Calculated properties

FeCo4Al3 [#123], in the FeCo4Ga3 lattice; PBEsol+DMFT; maximum long-time d-shell magnetic moment in the paramagnetic phase 2.529 μB; largest unscreened (instantaneous) d-shell local moment 2.750 μB
ScPdIn5 [#123]; DFT-r2SCAN; electron-phonon resistivity at 300 K 17 μΩ-cm
ThSeF2 [#59], in the ThSF2 lattice; DFT-PBEsol; frequency of the lowest Γ-point optical mode (negative values denote imaginary frequencies) 80.15 1/cm
Ru5Cu3 [#187]; WC; electronic density of states near the Fermi level (within about 0.2 eV) 0.716 states/eV per atom
B1 MgSe, -3% [111] uniaxial strain; PBEsol on HSE06 bands with spin–orbit coupling; directionally averaged electron mobility at 300 K 147.6 cm2/V·s; μ_e along the stress axis at 300 K 136.9 cm2/V·s; μ_n (⊥ stress, avg., 300 K) 152.9 cm2/V·s; directionally averaged hole mobility at 300 K 48.29 cm2/V·s; hole mobility along the stress direction at 300 K 97.89 cm2/V·s; average hole mobility perpendicular to the stress at 300 K 23.48 cm2/V·s
Sc4Nb4Sn3Ge [#107]; vdW-DF3-opt1; electronic density of states near the Fermi level (within about 0.4 eV) 0.800 states/eV per atom
BiInS3 [#11]; DFT-HSE06; computed E_g 1.9 eV [measured: BiInS3 (Pnma): band gap = 1.3 eV (film, 500 nm, optical absorption)]
Y3AlN [#221], +1.6% biaxial (111) strain at constant perpendicular cell length; DFT-r2SCAN; computed E_g 0.0 eV